Calculated properties

rhombohedral Sn2Ge2STe3 [R3m] by GGA-PBEsol => formation energy -0.22 eV per atom
tetragonal BeCdGe2As4 [I-4] by GGA-PBEsol => formation energy -0.07 eV per atom
TiBiSe2 [P-6m2] by HSE => formation energy -0.89 eV per atom
SrAl2H2 [P-3m1] by GGA-PBEsol => formation energy -0.33 eV per atom
orthorhombic MgZnHg2SeTe3 [Pmm2] by MACE-MPA-0 (machine-learned potential) => formation energy -0.44 eV per atom
monoclinic Mg3Zn3GeO8 [C2/m] by DFT-LDA => formation energy -2.18 eV per atom
cubic TiOs2Pb [Fm-3m] by RPA@r2SCAN => formation energy 0.14 eV per atom
tetragonal SnSi6C [P-42m] by vdW-DF2 (remark: doubtful: it includes the strain energy of another functional's geometry) => formation energy 0.37 eV per atom
MgHfRuAu [F-43m] by PET-MAD-S 1.6 (machine-learned potential) => formation energy -0.48 eV per atom
trigonal LaYGa2Zn2 [P-3m1] by BLYP (remark: doubtful: it includes the strain energy of another functional's geometry) => formation energy -0.51 eV per atom
rhombohedral Sb4Se3 [R-3m] by r²SCAN (remark: doubtful: it includes the strain energy of another functional's geometry) => formation energy -0.18 eV per atom
rhombohedral CdInSbSe [R3m] by DFT-LDA => formation energy -0.29 eV per atom
RbAgSe [P4/nmm] by PET-MAD-S 1.6 (machine-learned potential) => formation energy -0.79 eV per atom
tetragonal Cs4Li4PoTe3 [I4mm] by r2SCAN+rVV10 => formation energy -1.23 eV per atom
hexagonal VAuAl [P63/mmc] by SevenNet-l3i5 (machine-learned potential) (remark: not the ground state) => formation energy -0.28 eV per atom
cubic LiNbOsPb [F-43m] by MACE-MPA-0+D3(BJ) (machine-learned potential) => formation energy 0.02 eV per atom
rhombohedral LuTl2InCl6 [R3] by HSE => formation energy -1.61 eV per atom
tetragonal Zr5Nb3 [P4/mmm] by PET-OMAD-S (machine-learned potential) => formation energy 0.08 eV per atom
monoclinic Ba2SrAl2O6 [C2/m] by GGA-PBEsol => formation energy -2.75 eV per atom
tetragonal WNb2Mo5 [I4/mmm] by PET-OMAD-S (machine-learned potential) => formation energy -0.07 eV per atom
tetragonal BaTiN2 [I-42d] by optB88-vdW (remark: doubtful: it includes the strain energy of another functional's geometry) => formation energy -1.48 eV per atom
orthorhombic GaAl3Sb2As2 [Pmm2] by PET-MAD-S 1.6 (machine-learned potential) => formation energy -0.38 eV per atom
rhombohedral BaSrF2 [R-3m] by BLYP => formation energy -3.10 eV per atom
monoclinic AsPTe3 [P2/m] by rVV10 => formation energy 0.10 eV per atom
rhombohedral CdHg2Zn2Se5 [R3m] by SevenNet-l3i5 (machine-learned potential) => formation energy -0.47 eV per atom
LaZnSi3 [I-4m2] by r²SCAN => formation energy -0.26 eV per atom
BaPt3Ge2 [P6/mmm] by r²SCAN => formation energy -0.68 eV per atom
rhombohedral ScSbNi2O6 [R3] by HSE (remark: not the ground state) => formation energy -2.06 eV per atom
tetragonal HfIn2Ga [I-4m2] by PET-OMat-S (machine-learned potential) => formation energy -0.12 eV per atom
monoclinic Hf2SiGe3N8 [C2/m] by SevenNet-l3i5 (machine-learned potential) => formation energy -0.57 eV per atom
orthorhombic CaAg [Cmcm] by r²SCAN => formation energy -0.31 eV per atom; vs measured: formation enthalpy -56 kJ/mol (alpha-TlI type, solution calorimetry)
monoclinic Li2AuCoO4 [Pm] by DFT-LDA (remark: doubtful: it includes the strain energy of another functional's geometry) => formation energy -1.27 eV per atom